Simulation summary

Experimentally, NbC (Fm-3m) has a bulk modulus of 320 GPa (298 K, isothermal). With GGA-PBE, we obtain for B1 niobium carbide a K<sub>0</sub> of 302 GPa.
Experiment gives Co2Ge (hexagonal, P63/mmc) at ambient pressure a band gap of 0 eV (metallic, no gap). With GGA-PBEsol, we obtain for hexagonal dicobalt germanide (under 10 GPa) a computed band gap E<sub>g</sub> of 0.00 eV.
With GGA-PBEsol, we obtain for monoclinic InBN<sub>2</sub> (space group Cm) an electron band mass of 0.20 m_e.
Measurements on Pt2Al3 (P-3m1) find a formation enthalpy of -475 kJ/mol, or -0.9846 eV/atom (quoted from the de Boer and Pretorius compilations). Calculations on hexagonal Pt<sub>2</sub>Al<sub>3</sub> (space group P6<sub>3</sub>/mmc) with GGA-PBE yield a ΔE<sub>f</sub> of -0.84 eV per atom.